Calculated properties

monoclinic Mg5ZnS6 (space group C2/m), [100] axis strained uniaxially by -1%; GLLB-SC; calculated smallest direct gap 3.765 eV
antifluorite Mg2Sn (space group Fm-3m); DFT (PBEsol); volumetric mass density 3.623 g/cc; average nearest-neighbor distance 2.920 angstrom; lattice parameter a 6.744 angstrom; avg. NN distance at the Sn site (8 neighbors) 2.920 angstrom [experiment: density 3.53 g/cm³ (298 K), a = 6.77 Å (fluorite type)]
tetragonal Pb2HfTaO6 (space group P4/mmm), biaxial ε∥ = -1%, (001) plane; DFT (PBEsol); D(E) averaged from about 0.2 eV below to about 0.2 eV above EF 0.326 states/eV per atom; strain energy 3.922 meV/atom; average in-plane stress (tensile positive) -4.297 GPa
tetragonal PbTi2SnO6 (space group P4mm); DFT (PBEsol); calculated smallest direct gap 2.112 eV
trigonal Mg4GeSnO8 (space group P3m1); DFT (PBE); volume 11.9 Å3/atom
O3-NaScO2 (space group R-3m), [0001] axis strained uniaxially by -1.2%; DFT (PBE); lowest zone-centre optic mode frequency (negative when imaginary) 165.9 1/cm
rhombohedral WMo (space group R-3m), under 3 GPa; DFT (PBEsol); volume 15.7 Å3/atom
tetragonal InTlSe2 (space group I4/mcm), biaxial ε∥ = +1.5%, (001) plane; PET-OMAD-S (machine-learned potential); volume 26.6 Å3/atom [experiment: unstrained InTlSe2 (I4/mcm): volume 27.77 Å³/atom (diffraction)]